SevenNet-0 (machine-learned potential) gives hafnium titanium chromium nitride (Hf₂TiCrN₄) [I4̄m2, no. 119] (remark: without LO-TO splitting) a highest-frequency Γ mode without LO–TO splitting of 468 cm^-1.
PET-MAD-S 1.6 (machine-learned potential) predicts that SrCaSn₆ intermetallic [R3̄m, no. 166] (remark: without LO-TO splitting) has a highest-frequency Γ mode without LO–TO splitting of 155 cm^-1.
PET-OMAD-S (machine-learned potential) predicts that zirconium niobium silicide (Zr₂NbSi₂) [P4/mbm, no. 127] (remark: without LO-TO splitting) has a highest-frequency Γ mode without LO–TO splitting of 412 cm^-1.
DFT (PBEsol) gives Ti₅In₄ intermetallic [I4/mmm, no. 139] (remark: without LO-TO splitting) a highest-frequency Γ mode without LO–TO splitting of 271 cm^-1.
MACE-MPA-0 (machine-learned potential) gives RhNbO4 [P2/c] (remark: without LO-TO splitting) a highest-frequency Γ mode without LO–TO splitting of 676 cm^-1.
DFT (PBEsol) gives cesium yttrium tin chloride (CsYSnCl₆) [P312, no. 149] (remark: without LO-TO splitting) a highest-frequency Γ mode without LO–TO splitting of 252 cm^-1.
rVV10 gives HfS₂Se₂V [C2/m, no. 12] (remark: without LO-TO splitting) a highest-frequency Γ mode without LO–TO splitting of 320 cm^-1.
PET-OMAD-S (machine-learned potential) predicts that indium aluminum telluride (InAlTe₂) [R3m, no. 160] (remark: without LO-TO splitting) has a highest-frequency Γ mode without LO–TO splitting of 268 cm^-1.
DFT (PBEsol) gives calcium rhodium gallium silicide (CaRh₂GaSi) [P4/nmm, no. 129] (remark: without LO-TO splitting) a highest-frequency Γ mode without LO–TO splitting of 431 cm^-1.
DFT (PBEsol) predicts that Sc₂MnRh₃ intermetallic [P3̄m1, no. 164] (remark: without LO-TO splitting) has a highest-frequency Γ mode without LO–TO splitting of 263 cm^-1.
DFT (PBEsol) predicts that magnesium manganese gallium nitride (Mg₂MnGaN₄) [Pmn2₁, no. 31] (remark: without LO-TO splitting) has a highest-frequency Γ mode without LO–TO splitting of 768 cm^-1.
PET-MAD-S 1.6 (machine-learned potential) predicts that TiTa2Mo [Immm] (remark: without LO-TO splitting) has a highest-frequency Γ mode without LO–TO splitting of 225 cm^-1.
r2SCAN meta-GGA predicts that Mn2FeNi [I-4m2] (remark: doubtful; without LO-TO splitting) has a highest-frequency Γ mode without LO–TO splitting of 298 cm^-1.
PET-MAD-S 1.6 (machine-learned potential) predicts that Mg₂Pb₂Se₃Te [P1, no. 1] (remark: without LO-TO splitting) has a highest-frequency Γ mode without LO–TO splitting of 243 cm^-1.
PET-OMat-S+D3(BJ) (machine-learned potential) gives rubidium silver rhodium chloride (Rb₂AgRhCl₆) [P3̄m1, no. 164] (remark: without LO-TO splitting) a highest-frequency Γ mode without LO–TO splitting of 307 cm^-1.
DFT (PBEsol) predicts that strontium nickel tin nitride (Sr₂Ni₂Sn₂N) [C2/m, no. 12] (remark: without LO-TO splitting) has a highest-frequency Γ mode without LO–TO splitting of 872 cm^-1.
PET-OMat-S (machine-learned potential) predicts that Ir2CoZn [I-4m2] (remark: without LO-TO splitting) has a highest-frequency Γ mode without LO–TO splitting of 235 cm^-1.
DFT (PBEsol) gives barium copper hafnium selenide (BaCu₂HfSe₄) [I222, no. 23] (remark: without LO-TO splitting) a highest-frequency Γ mode without LO–TO splitting of 279 cm^-1.
PET-MAD-S 1.6+D3(BJ) (machine-learned potential) predicts that Ba2Ag2AsSb [P-6m2] (remark: without LO-TO splitting) has a highest-frequency Γ mode without LO–TO splitting of 169 cm^-1.
PET-MAD-S 1.6 (machine-learned potential) gives Ta₂Mo₅ intermetallic [I4/mmm, no. 139] (remark: without LO-TO splitting) a highest-frequency Γ mode without LO–TO splitting of 240 cm^-1.
DFT (PBEsol) gives Mg3Ga [R-3m] (remark: without LO-TO splitting) a highest-frequency Γ mode without LO–TO splitting of 301 cm^-1.
MACE-MPA-0 (machine-learned potential) predicts that CrPd₄Au₄ intermetallic [I4/mmm, no. 139] (remark: not the ground state; without LO-TO splitting) has a highest-frequency Γ mode without LO–TO splitting of 181 cm^-1.
MACE-MPA-0 (machine-learned potential) gives C₂NTaTi₂ [P3̄m1, no. 164] (remark: without LO-TO splitting) a highest-frequency Γ mode without LO–TO splitting of 670 cm^-1.
MACE-MPA-0 (machine-learned potential) predicts that calcium metaniobate (CaNb₂O₆) [C2/m, no. 12] (remark: without LO-TO splitting) has a highest-frequency Γ mode without LO–TO splitting of 814 cm^-1. Experimentally, CaNb2O6 (Pbcn) has a highest zone-centre phonon of 904 cm⁻¹ (powder, FT-Raman at room temperature).
SevenNet-l3i5+D3(BJ) (machine-learned potential) gives Rb2MgCl2I2 [I4/mmm] (remark: without LO-TO splitting) a highest-frequency Γ mode without LO–TO splitting of 220 cm^-1.
DFT (PBEsol) gives TiTaMo₂ intermetallic [Cmcm, no. 63] (remark: without LO-TO splitting) a highest-frequency Γ mode without LO–TO splitting of 268 cm^-1.
DFT (PBEsol) gives V₄Rh₅ intermetallic [I4/mmm, no. 139] (remark: without LO-TO splitting) a highest-frequency Γ mode without LO–TO splitting of 291 cm^-1.
MACE-MPA-0 (machine-learned potential) gives LaY₅Al₄ intermetallic [P4/mmm, no. 123] (remark: without LO-TO splitting) a highest-frequency Γ mode without LO–TO splitting of 228 cm^-1.
DFT (PBEsol) gives scandium tungsten carbide (Sc₂W₂C₃) [C2/m, no. 12] (remark: without LO-TO splitting) a highest-frequency Γ mode without LO–TO splitting of 790 cm^-1.
PET-OMat-S (machine-learned potential) predicts that YRuZn₂ intermetallic [I4/mmm, no. 139] (remark: without LO-TO splitting) has a highest-frequency Γ mode without LO–TO splitting of 228 cm^-1.
PET-MAD-S 1.6 (machine-learned potential) predicts that MgScPt [Pnma] (remark: without LO-TO splitting) has a highest-frequency Γ mode without LO–TO splitting of 297 cm^-1.
MACE-MPA-0 (machine-learned potential) predicts that SnGeSeTe [Cc] (remark: without LO-TO splitting) has a highest-frequency Γ mode without LO–TO splitting of 154 cm^-1.